DFT results

Task: estimate the r2SCAN+rVV10 result for Fm-3m Ir(111) on P-3m1 SrZn2P2(0001) (remark: this method failed a lab check: work of separation).
Answer: work of separation W_sep 2.10 J/m²

Q: What does r²SCAN give for Ca3AsCl3 [Pm-3m, #221]?
A: The bulk modulus K is 41 GPa.

Q: What does r2SCAN+rVV10 give for Fm-3m TaN (100) with a P6_3/mmc Cd (0001) overlayer?
A: The work of separation W_sep is 1.20 J/m², the d_min (film–substrate) is 2.58 angstrom and the contact potential across the interface is 0.979 eV.

Task: estimate the r²SCAN result for wurtzite ZnO [P63mc].
Answer: bulk modulus K 150 GPa
In experiments on it, the bulk modulus is 136 GPa (wurtzite (B4), powder, 300 K, high-pressure XRD).

Q: What does r2SCAN+rVV10 give for F-43m GaAs (110) with a F-43m CuBr (110) overlayer?
A: The work of separation W_sep is 0.911 J/m², the d_min (film–substrate) is 2.29 angstrom and the interfacial dipole is 0.134 eV.

Q: What does r2SCAN+rVV10 with HSE06 band edges give for Fm-3m Au (100) on a R-3m NaTlO2 (10-14) substrate (remark: this method failed a lab check: a barrier's change between two metals on one substrate)?
A: The Schottky barrier Φ_n is -0.0528 eV and the Schottky barrier Φ_p is 1.88 eV.

Q: What does r2SCAN with HSE06 band edges give for Pt3Si on SiGe(001)?
A: The Schottky barrier Φ_n is 0.718 eV and the Schottky barrier Φ_p is 0.317 eV.

Task: estimate the r2SCAN+rVV10 result for P4mm PbTiO3(100) on Pnma LaAsTe(001).
Answer: work of separation W_sep 1.39 J/m², d_min (film–substrate) 2.52 angstrom and interfacial dipole -0.672 eV

Task: estimate the r2SCAN+rVV10 result for P6_3mc AlN (11-20) with an I4/mcm Mo5Si3 (101) overlayer.
Answer: d_min (film–substrate) 1.83 angstrom and interfacial dipole 0.705 eV

Q: What does HSE06 + SOC give for the ZnxCd1−xSe (x = 0.375)/Zn0.6875Cd0.3125Se0.625Te0.375 interface grown on InP(001)?
A: The E_c(Zn0.6875Cd0.3125Se0.625Te0.375) - E_c(Zn0.375Cd0.625Se) is 0.414 eV, the E_v(Zn0.375Cd0.625Se) - E_v(Zn0.6875Cd0.3125Se0.625Te0.375) is -0.498 eV, the calculated E_g(Zn0.375Cd0.625Se) is 1.62 eV and the calculated E_g(Zn0.6875Cd0.3125Se0.625Te0.375) is 1.54 eV.

Q: What does r2SCAN+rVV10 give for F-43m InP (110) with a Pbam Ca2SnO4 (010) overlayer?
A: The work of separation W_sep is 1.52 J/m², the d_min (film–substrate) is 2.18 angstrom and the interfacial dipole is -2.32 eV.

Task: estimate the HSE06 with r2SCAN's spin-orbit shift result for a ZrS3/PtTeSe heterobilayer.
Answer: calculated E_g(PtTeSe) 1.13 eV and calculated E_g(ZrS3) 2.01 eV